[HSE06@PBE] Hf2S3O (space group P2_1): theoretical band gap Eg = 2.29 eV
[GGA-PBEsol] LiAsSe2 (space group Cc), (010) surface, 13.5 Å film: theoretical band gap Eg = 0.60 eV; vs measured: bulk LiAsSe2 (Cc): band gap 1.11 eV (powder)
[PBE0@PBE] GaAlSb2 (space group R3m), (11-20) facet, 11.0 Å thick: theoretical band gap Eg = 1.73 eV
[HSE06 hybrid DFT] zirconium disilicide, thin (001)-oriented layer, film thickness ~9 Å: theoretical band gap Eg = 0.00 eV